Simulation summary

DFT (r2SCAN) run on Be12Pt [I4/mmm] finished: V/N = 8 Å^3/atom
DFT (PBE) run on tetragonal AlNbO₄ [P-4m2], at 6 GPa finished: length of lattice vector a = 3.376 Å, lattice constant c = 5.116 Å, ρ_calc = 5.236 g/cm3, mean distance to the closest neighbouring atom = 1.900 Å, shortest Al–neighbor distance in the first coordination shell = 1.898 Å, largest Al–ligand distance in the first coordination shell = 1.898 Å
PET-OMat-S (machine-learned potential) run on rhombohedral Mn₂OSe [R-3m] finished: V/N = 16 Å^3/atom
DFT (PBEsol) run on Co2PtNiGe8 [C2/m], +0.8% biaxial strain in the (001) plane finished: V/N = 16 Å^3/atom
BKS (force field) run on orthorhombic tridymite (SiO₂) [C222₁], +0.8% uniaxial strain along [100] (remark: without LO-TO splitting) finished: highest Γ-point phonon frequency = 1267 cm^-1; vs experiment: unstrained SiO2 (P42/mnm): highest zone-centre phonon 966.2 cm⁻¹ (Raman)
DFT (r2SCAN) run on tetragonal Hf₂SnSiO₈ [I-4m2], -1% biaxial strain in the (001) plane finished: length of lattice vector a = 6.612 Å, lattice constant c = 6.420 Å, ρ_calc = 7.476 g/cm3, mean distance to the closest neighbouring atom = 1.827 Å, shortest Sn–neighbor distance in the first coordination shell = 1.908 Å, largest Sn–ligand distance in the first coordination shell = 1.908 Å
DFT (LDA) run on TlAlF4 [P4/mmm] finished: E_f = -3.3 eV/atom
DFT (PBE) run on rhombohedral Pt₄GeSi₃ [R3m] finished: DOS within ~0.2 eV of E_F = 0.226 states/eV per atom